[PBEsol] AlGaInP3 (#8), (010) face, thickness t = 5.9 Å: EA = 4.96 eV
[rev-vdW-DF2] silver tetrachloroaluminate (AgAlCl4) (#12): calculated band-gap energy = 2.85 eV
[AM05] ordered NiGe0.5Si0.5 (#31): N(E) within ~0.2 eV of E_F = 0.279 states/eV per atom
[PBE] ordered Sn0.5Si0.5O2 (#4): electron effective mass = 0.56 m_e
[HSE06] ReSTe (#119), neutral Re antisite on the S site, 24 atoms per supercell (remark: doubtful: the moment doesn't fit the electron count, so bands are partly filled on this k-mesh): calculated energy gap between occupied and unoccupied states = 0.000 eV, total magnetic moment per cell = 3.5 μB, highest spin magnetic moment among all atomic sites = 2.848 μB
[r2SCAN] Hg2CdTe3, (010)-oriented film, approximately 14 Å thick, {110} in cubic notation, with sulfur replacing the outermost tellurium: calculated band-gap energy = 0.42 eV
[HSE06@PBE] zinc blende Si0.5Ge0.5, (110) face, hydrogen-terminated film, 6.0 Å thick: calculated minimum direct band gap = 2.172 eV
[PBEsol] Ni (Fm-3m): magnetization M = 0.62 Bohr magnetons per atom [experimental value: saturation moment per atom 0.616 μB]
[PBE] CrNi3 (I4/mmm) (remark: not the ground state): N(E) within ~0.2 eV of E_F = 0.941 states/eV per atom, ⟨v_F⟩ = 2.486 10⁵ m/s, spin polarization around the Fermi energy = 38.54 %, highest spin magnetic moment among all atomic sites = 1.346 μB
[revPBE] Ir2P, (111) film, about 10 Å thick, with Ru for the outermost Ir: calculated band-gap energy = 0.00 eV
[PBE+D3(BJ)] WMoTe4 (Pm), Bi substituting for Te (site 4 of 8), 1 in 16: substitution energy E_sub = 0.94 eV
[PBE] LiCaZr2Pt12 (I4/mmm): formation enthalpy = -0.77 eV atom⁻¹
[PBEsol] chromium tantalate (CrTaO4) (#65): cell volume per atom = 10.7 A^3/atom
[revPBE] stishovite (silica) (#136), (001) face, thickness t = 6.7 Å: valence band maximum below the vacuum level = 6.70 eV [experimental value: SiO2 (amorphous): ionisation energy 9.4 eV]
[PBE] ordered SnS0.25Se1.75 (#5): cell volume per atom = 34.2 A^3/atom
[PBE] zinc-blende GaSb (F-43m), (110) surface, 4.4 Å film: EA = 3.91 eV [experimental value: electron affinity 4.06 eV (single crystal, (110) face, photoelectric threshold minus gap)]